Computed values

monoclinic S2 Se4 Sn3 in C2/m, no. 12, 2D sheet, 1 ML
functional: r2SCAN+D3(BJ)
calculated smallest direct gap: 1.243 eV

rock-salt KCl in Fm-3m, (001) surface, 9.3 Å film
functional: PBE0@PBE
calculated smallest direct gap: 6.984 eV
lab value: bulk KCl (Fm-3m): band gap = 8.7 eV (single crystal, direct)

wurtzite InP in P63mc, (11-20) surface, 6.3 Å film
functional: HSE06@PBE
calculated smallest direct gap: 2.065 eV
lab value: InP (P63mc): band gap = 1.42 eV (nanostructure, 300 K, photoluminescence)

CuPt-ordered Ga2PAs in R3m
functional: HSE06@PBE
calculated smallest direct gap: 1.474 eV
lab value: GaP0.5As0.5 (alloy, F-43m): smallest direct gap = 2.04 eV (polycrystal, 1e+17 carriers per cm³, 300 K, electroreflectance)

rhombohedral B1 In1 P2 in R3m, no. 160
functional: optB88-vdW
remark: doubtful: the gap is so narrow that the bands may be crossed or inverted
calculated smallest direct gap: 0.246 eV

Bi4AsTe4I in C2/m, (010) surface, 6.5 Å film
functional: LDA
remark: doubtful: the gap is so narrow that the bands may be crossed or inverted
calculated smallest direct gap: 0.066 eV

F4 K1 Y1, (11-20) slab, thickness: approx. 8 Å, indexing: ordered cell, substitution: Cs for outermost K
functional: HSE06@PBE
calculated smallest direct gap: 8.376 eV

wurtzite GaSb in P63mc
functional: LDA
remark: doubtful: the gap is so narrow that the bands may be crossed or inverted
calculated smallest direct gap: 0.067 eV
lab value: GaSb (P63mc): band gap = 0.84 eV (nanostructure, monochromated valence EELS onset)

PbSnSe2 in R-3m, (11-20) surface, 8.7 Å film
functional: PBE
calculated smallest direct gap: 0.967 eV

monoclinic La3 Lu1 O6 in Cm, no. 8
functional: HSE06
calculated smallest direct gap: 5.456 eV

monoclinic Al8 S3 Se3 Te2 in Cm, no. 8
functional: LDA
calculated smallest direct gap: 1.176 eV

ilmenite CdSnO₃ in R-3, no. 148, (0001) facet, 20.0-Å-thick slab
functional: PBE
calculated smallest direct gap: 1.372 eV
lab value: bulk CdSnO3 (ilmenite, R-3): band gap = 3.07 eV